First-principles data

Task: estimate the DFT-PBE result for hexagonal In2GaAlO6 (#187) (uniaxial strain ∥ [0001]: +1.6%, transverse dimensions constant).
Answer: static dielectric constant ε_0 12.6

Task: estimate the DFT-PBEsol result for monoclinic Ti3MoSi3Ge (#6) ((001) biaxial strain, ε_∥ = +2%, ε_⊥ = 0).
Answer: average distance from each atom to its closest neighbor 2.574 Å, shortest Ti–neighbor distance in the first coordination shell 2.530 Å and maximum first-shell bond length around titanium 3.002 Å

Q: What does DFT-PBE give for an ultrathin sheet of VWS2Se2 (lattice parameters set to NbWS2Se2 values)?
A: The electronic DOS in a window of about ±0.2 eV centered on the Fermi energy is 0.539 states/eV per atom.

Task: estimate the DFT-PBE result for an ultrathin sheet of ordered MoS0.5Se1.5 (uniaxially strained by +1% along a shortest lattice vector) (remark: without LO-TO splitting).
Answer: highest optical phonon frequency at Γ 400 cm⁻¹

Task: estimate the MS2 result for tetragonal HfGeSi2O8 (#119).
Answer: electron effective mass 0.37 m_0

Task: estimate the AM05 result for BaCaRu2O6 (Imm2).
Answer: electronic DOS in a window of about ±0.2 eV centered on the Fermi energy 0.642 states/eV per atom, spin polarization near the Fermi level -2.84 % and largest local spin magnetic moment μ_spin 1.036 μ_B

Q: What does DFT-PBEsol give for hexagonal NiMoP2 (#194) (uniaxially strained by -1.2% along [0001])?
A: The electronic DOS in a window of about ±0.2 eV centered on the Fermi energy is 0.303 states/eV per atom, the strain energy is 1.794 meV per atom and the uniaxial tensile stress (negative in compression) is -3.802 GPa.

Q: What does DFT (LDA) give for monoclinic Sn2Si4C5Ge (#6) (remark: doubtful: it includes the strain energy of another functional's geometry)?
A: The formation enthalpy is 0.21 eV per atom.

Task: estimate the SCAN result for monoclinic W2Ta2Ge3Si5 (#6).
Answer: electronic DOS in a window of about ±0.4 eV centered on the Fermi energy 0.243 states/eV per atom

Task: estimate the DFT-r2SCAN result for cubic GdRh3B (#221).
Answer: electronic DOS in a window of about ±0.2 eV centered on the Fermi energy 0.464 states/eV per atom, spin polarization near the Fermi level 17.83 % and largest local spin magnetic moment μ_spin 6.838 μ_B

Task: estimate the rev-vdW-DF2 result for tetragonal PbSnO2 (#99) (remark: without LO-TO splitting).
Answer: highest optical phonon frequency at Γ 425 cm⁻¹

Q: What does PW91 give for orthorhombic MgPb2Se2Te (#44) (remark: doubtful)?
A: The electron effective mass is 0.26 m_0.

When HfTe2 (P-3m1) is measured, a = 3.951, c = 6.658 Å.
Task: estimate the PBE+D3(BJ) result for HfTe2 (P-3m1).
Answer: ρ 8.403 g/cm³, average distance from each atom to its closest neighbor 2.870 Å, lattice constant a 3.883 Å, length of lattice vector c 6.564 Å and ⟨d⟩ from the Te site to its 3 NNs 2.870 Å

Q: What does DFT-HSE06 give for tetragonal KLaHfO4 (#129)?
A: The computed band gap is 5.07 eV.

Q: What does PBE0@PBE give for cubic ordered Ga0.5Al0.5As (#216)?
A: The computed band gap is 2.29 eV.

Measurements on NaBr (Fm-3m) find a = 5.96 Å (rock-salt (B1), 298 K) and a density of 3.202 g/cm³ (cubic, single crystal, 300 K).
Task: estimate the DFT-PBEsol result for rock-salt sodium bromide.
Answer: lattice constant a 5.931 Å, ρ 3.276 g/cm³ and average distance from each atom to its closest neighbor 2.965 Å

Q: What does DFT-PBEsol give for monoclinic ordered In0.375Al0.625P (#8)?
A: The lattice constant a is 26.03 Å, the cell parameter along the b axis is 3.974 Å, the length of lattice vector c is 6.876 Å, the ρ is 3.408 g/cm³, the average distance from each atom to its closest neighbor is 2.394 Å and the angle between the a and c axes of the conventional cell is 95.02 °.

Task: estimate the DFT-r2SCAN result for monoclinic TiNb4CN4 (#12) (uniaxially strained by +3% along [100]).
Answer: lattice constant a 10.65 Å, cell parameter along the b axis 3.069 Å, length of lattice vector c 7.644 Å, ρ 7.534 g/cm³, average distance from each atom to its closest neighbor 2.159 Å and shortest N–neighbor distance in the first coordination shell 2.131 Å

Task: estimate the DFT (LDA) result for rhombohedral GeSiCSn (#160).
Answer: average volume per atom 17.0 Å^3/atom

Q: What does DFT-r2SCAN give for monoclinic GeCSi6 (#8) ((100) biaxial strain, ε_∥ = -3.6%, ε_⊥ = 0)?
A: The electronic DOS in a window of about ±0.2 eV centered on the Fermi energy is 0.089 states/eV per atom, the strain energy is 38.96 meV per atom and the mean in-plane stress σ_∥ (positive = tensile) is -10.18 GPa.

Q: What does DFT-PBEsol give for monoclinic Tl2Y2S3O (#6)?
A: The average volume per atom is 23.6 Å^3/atom.

Q: What does AM05 give for rhombohedral Li2ZrMoO6 (#146)?
A: The formation enthalpy is -2.47 eV per atom.

Task: estimate the PBE+U result for Na4Li3Mn5O12 (C2/m).
Answer: largest local spin magnetic moment μ_spin 3.900 μ_B

Experimentally, SiO2 (P42/mnm) has an optical gap of 8.75 eV (single crystal, 290 K, optical absorption threshold).
Task: estimate the HSE06@PBE result for monoclinic silica (SiO2) (#9).
Answer: computed minimum vertical band gap 7.423 eV

Task: estimate the SevenNet-l3i5+D3(BJ) (machine-learned potential) result for tetragonal CdSnO2 (#99) (remark: doubtful: it relaxed to a cell whose proportions differ from the given one's by over 8%).
Answer: average volume per atom 16.0 Å^3/atom

In experiments on unstrained BiFeO3 (perovskite, R3c), the ordered moment is 3.7 μB (for Fe, neutron diffraction).
Q: What does DFT-HSE06 give for rhombohedral BiFeO3 (R3c) (-1.5% biaxial strain in the (0001) plane)?
A: The computed minimum vertical band gap is 3.406 eV and the largest local spin magnetic moment μ_spin is 4.121 μ_B.

Q: What does AM05 give for tetragonal NaLiHgTe2 (#115) (remark: without LO-TO splitting)?
A: The highest optical phonon frequency at Γ is 285 cm⁻¹.

Q: What does DFT-PBEsol give for monoclinic WSb2 (#12)?
A: The electronic DOS in a window of about ±0.4 eV centered on the Fermi energy is 0.456 states/eV per atom.

Task: estimate the revTPSS result for rhombohedral BiAlO3 (#160) (biaxially strained by +1.2% in the (0001) plane).
Answer: strain energy 3.513 meV per atom and mean in-plane stress σ_∥ (positive = tensile) 4.409 GPa

Task: estimate the DFT (LDA) result for rhombohedral SrTi2HfO6 (#155).
Answer: net magnetic moment μ 0.09 μB/atom

Task: estimate the MACE-MPA-0 (machine-learned potential) result for orthorhombic Mo3B (#63).
Answer: formation enthalpy -0.20 eV per atom

Q: What does DFT-PBE give for monoclinic Fe5Co2Ni3 (#10) (uniaxial strain ∥ [010]: +2%, transverse dimensions constant)?
A: The net magnetic moment μ is 1.77 μB/atom.